DFT results

CdHgS2 [R3m], (11-20) surface, 4.2 Å film / DFT-PBE / average nearest-neighbor distance: 2.485 Å / distance between the top and bottom atomic planes of the slab: 2.497 Å / minimum nearest-neighbour distance: 2.478 Å
SiGe7 [#38] / HSEsol / calculated energy separation between the highest filled and lowest empty states: 0.000 eV
Ba2LaNbO6 [C2/m], Cl substituting for O (5-fold site), 16.7% Cl / DFT-PBEsol (remark: doubtful: the moment doesn't fit the electron count, so bands are partly filled on this k-mesh) / total spin magnetic moment of the cell: 0.726 μB / largest atomic spin magnetic moment: 0.386 μB
Sc2InAlN4 [#12] / PET-MAD-S 1.6 (machine-learned potential) / mean atomic volume: 10.9 A^3/atom
chalcopyrite CuInSe2 [I-42d], (110) surface, 6.1 Å film / DFT-PBE / ionization energy: 5.10 eV; vs experiment: CuInSe2 (I-42d): ionisation energy = 5.65 eV (single crystal, (011) face, photoelectron spectroscopy)
Ta2NbCo9 [P-3m1], (0001) surface, 6.3 Å film / DFT-PBE / E_surf: 2.74 J/m²
Pb2SnBr2I4 [#156] / HSEsol / calculated widest gap in the density of states around EF: 2.674 eV / calculated energy separation between the highest filled and lowest empty states: 2.674 eV
Ti2Cl3Br3 [#146], atomically thin sheet, 2 layers thick / r2SCAN+rVV10 (remark: doubtful: the run may have ended in a false, metastable or unconverged electronic or spin state) / calculated energy gap: 0.00 eV